- tetragonal Ti4ON4 (I4/m): r2SCAN+rVV10 ΔH_f -2.14 eV atom⁻¹
- double perovskite Ca2LuNbO6: DFT (r2SCAN) ΔH_f -3.40 eV atom⁻¹
- CdIn4P4S (R3m): r2SCAN+rVV10 ΔH_f -0.43 eV atom⁻¹
- orthorhombic CdBeS2 (Pna21): HSE06+D3 ΔH_f -0.95 eV atom⁻¹
- rhombohedral Ti3N (R-3c): r2SCAN+rVV10 ΔH_f -1.10 eV atom⁻¹
- triclinic Li7NbO6 (P1): hybrid DFT (HSE06) ΔH_f -2.23 eV atom⁻¹
- cubic ZnGa3 (Pm-3m): DFT (r2SCAN) ΔH_f 0.13 eV atom⁻¹
- cotunnite-type stannous chloride: r2SCAN+rVV10 ΔH_f -1.22 eV atom⁻¹ [experiment: formation enthalpy = -325.1 kJ/mol (298 K, tabulated standard enthalpy of formation)]
- Ba2Rh2Sn (C2/c): DFT (r2SCAN) ΔH_f -0.50 eV atom⁻¹
- orthorhombic NaNbO3 (sodium niobate) (Pna21): DFT (r2SCAN) ΔH_f -2.74 eV atom⁻¹ [experiment: NaNbO3 (orthorhombic perovskite, Pbcm): formation enthalpy = -1299 kJ/mol, or -2.692 eV/atom (powder, 298 K, oxide melt solution calorimetry with thermochemical cycle)]
- monoclinic FeIn7V8O28 (C2): r2SCAN+U ΔH_f -2.18 eV atom⁻¹
- rhombohedral Zr35Ti36TaAl36 (R-3m), NSP calculation: DFT (r2SCAN) ΔH_f -0.36 eV atom⁻¹